First-principles data

DFT-PBEsol run on Mo4RhPt2Ni (#38) finished: V/N = 14.3 A^3/atom
rev-vdW-DF2 run on W2Sn3S2Se8 (#156) finished: V/N = 23.3 A^3/atom
PET-MAD-S 1.6+D3(BJ) (machine-learned potential) run on CF4 (#36), at 2 GPa finished: V/N = 10.8 A^3/atom [measured: CF4 (C2/c) at ambient pressure: volume = 13.28 Å³/atom (diffraction)]
DFT-r2SCAN run on Zr4Pt7Ge6 (#229), at 10 GPa finished: V/N = 16.1 A^3/atom
DFT-PBEsol run on Hf3Zr3CoBi2 (P-62m) finished: V/N = 21.1 A^3/atom
DFT-PBEsol run on InSbSeTe2 (#5) finished: V/N = 30.5 A^3/atom
DFT-r2SCAN run on MgNi4Ga3 (#166) finished: V/N = 12.3 A^3/atom
DFT-PBEsol run on Ba2Mo3O8 (#12) finished: V/N = 15.2 A^3/atom
PET-OMat-S (machine-learned potential) run on Ca2Au4GaGe3 (#115), at 4 GPa finished: V/N = 20.1 A^3/atom
DFT-PBEsol run on thortveitite (Sc2Si2O7) (#12), at 3 GPa finished: V/N = 11.3 A^3/atom [measured: Sc2Si2O7 (C2/m) at ambient pressure: volume = 11.47 Å³/atom (diffraction)]
SevenNet-0 (machine-learned potential) run on ordered Cd0.125Hg0.875S0.625Se0.375 (#156) finished: V/N = 28.4 A^3/atom
DFT-PBEsol run on RhNiTi2Al4 (#44) finished: V/N = 14.2 A^3/atom
AM05 run on LaAu2Li2 (#139), +1.6% (001) biaxial strain finished: V/N = 20.8 A^3/atom
DFT-HSE06 run on Mn5CoNi (#160), +1% (0001) biaxial strain finished: V/N = 10.3 A^3/atom
EAM (force field) run on NiAl3 (Pmmm), +0.8% biaxial strain in the (001) plane finished: V/N = 13.9 A^3/atom
DFT-PBEsol run on Y6ScAlN8 (P2/m) finished: V/N = 13.2 A^3/atom
DFT-r2SCAN run on ordered Si1.5Sn0.5C (#156), at 4 GPa finished: V/N = 14.8 A^3/atom
DFT-HSE06 run on Ni7Ga3 (#12) finished: V/N = 11.3 A^3/atom
PET-OMat-S (machine-learned potential) run on Pt6Cu8SnPb (#2), -1% (001) biaxial strain finished: V/N = 14.6 A^3/atom
DFT-PBEsol run on TiNb3Co7Ag (#160) finished: V/N = 12.7 A^3/atom
DFT-r2SCAN run on YFeGa (P4/nmm), +2% biaxial strain in the (110) plane finished: V/N = 19.4 A^3/atom
MACE-MPA-0 (machine-learned potential) run on VNb3Mo3Al (#146) finished: V/N = 16.5 A^3/atom
DFT-r2SCAN run on Sr4Ga2C (#141) finished: V/N = 30.3 A^3/atom
SevenNet-0+D3(BJ) (machine-learned potential) run on TiAlO3 (#160) finished: V/N = 10.1 A^3/atom
MACE-MPA-0 (machine-learned potential) run on MgPt4PdSb (#123), +1.5% (001) biaxial strain finished: V/N = 17.4 A^3/atom
DFT-r2SCAN run on ordered FeSbSe0.75S0.25 (#1) finished: V/N = 17.6 A^3/atom
PET-OMat-S (machine-learned potential) run on ZrNb2Si2C5 (#156), ordered P3m1 structure with 20% unlike-atom pairs finished: V/N = 13.2 A^3/atom
DFT-HSE06 run on Li3VS3Te (#160) finished: V/N = 28.1 A^3/atom
DFT-r2SCAN run on ordered RbMg0.5Hg0.5F3 (#225) finished: V/N = 15.7 A^3/atom
r²SCAN+rVV10 run on MnCr2Co5 (#65) finished: V/N = 10.2 A^3/atom
MACE-MPA-0+D3(BJ) (machine-learned potential) run on ZrSe2O6 (#164), -1.5% (0001) biaxial strain finished: V/N = 15.9 A^3/atom
rev-vdW-DF2 run on WTiMo2Se8 (#44) finished: V/N = 20.8 A^3/atom